Computed values

Zn2NBr (#33), (100)-oriented surface, slab thickness = 6.2 Å by r2SCAN → ionisation energy 5.88 eV
Ca4GeS5, (100) surface slab, roughly 9 angstroms thick, using the ordered phase's crystallographic axes by AM05 → ionisation energy 3.90 eV
Ge9C (#44), (100)-oriented surface, slab thickness = 7.7 Å by r2SCAN → ionisation energy 4.69 eV
Ba2SH2 (#164), (11-20)-oriented surface, slab thickness = 8.9 Å by PBEsol → ionisation energy 3.77 eV
Ba2OsH6 (#225), (111)-oriented surface, slab thickness = 18.4 Å by vdW-DF2 → ionisation energy 2.42 eV
LuAgTe2 (P-3m1), (11-20) surface, 10.6 Å film by HSE12s → ionisation energy 5.61 eV
dicopper tin trisulfide (Cu2SnS3) (#43), (010)-oriented surface, slab thickness = 11.4 Å by r2SCAN+SOC → ionisation energy 5.00 eV; vs measured: Cu2SnS3 (Cc): ionisation energy 5.18 eV (powder, photoemission yield spectroscopy)
InSbSSe2 (#156), 2D sheet, 3 layers thick by rVV10 (remark: doubtful) → ionisation energy 4.78 eV